- trigonal Rb2PbF6 [P-3m1, No. 164]: r2SCAN0 (remark: without LO-TO splitting) highest optical phonon frequency at Γ 549 cm⁻¹
- monoclinic Na5LiB6O12 [C2, No. 5]: r²SCAN heat of formation -2.4 eV per atom
- triclinic ZrTiNb2O6N2 [P-1, No. 2]: r²SCAN (remark: without LO-TO splitting) highest optical phonon frequency at Γ 807 cm⁻¹
- Sr7LaTa6V2O24 [R3]: r2SCAN, for the best-conducting or the mean polarisation (remark: above a zero of ε1 at 1.00 eV that is too damped to count) lowest plasmon resonance energy (max-conductivity or avg. polarization) 14.02 eV
- ZnAl2O4 spinel [Fd-3m]: r²SCAN bulk modulus 213 GPa; vs expt.: bulk modulus 202 GPa (normal spinel, powder)
- cubic AcSn3 (111) surface [Pm-3m, No. 221]: LDA electron work function 3.7 eV
- Tc3CO [P-3m1]: Meep, on r2SCAN polarization extinction ratio (PER) of the wire grid at 365 nm 46.0 dB, WGP transmission T (λ = 365 nm) 61 %
- rhombohedral CsTaO3 [R-3, No. 148], temperature: 300: HSE BTE-calculated κ_latt in the direction of easiest heat flow at 300 K (DFT-HSE06) 2.54 W m⁻¹ K⁻¹, average lattice thermal conductivity without isotope scattering at 300 K from the Boltzmann transport equation using HSE06 1.90 W m⁻¹ K⁻¹, 4-phonon scattering normalised by total scattering for heat-transporting modes at 300 K (phonon Boltzmann equation, HSE06 hybrid DFT) 11.4 %, Λ_50 at 300 K (phonon BTE, HSE06) 9.5 nm, lattice thermal conductivity κ_a at 300 K (Boltzmann transport, HSE06 hybrid functional) 2.54 W m⁻¹ K⁻¹, phononic thermal conductivity κ_ph parallel to the crystallographic b axis at 300 K from the BTE at the HSE06 level 2.54 W m⁻¹ K⁻¹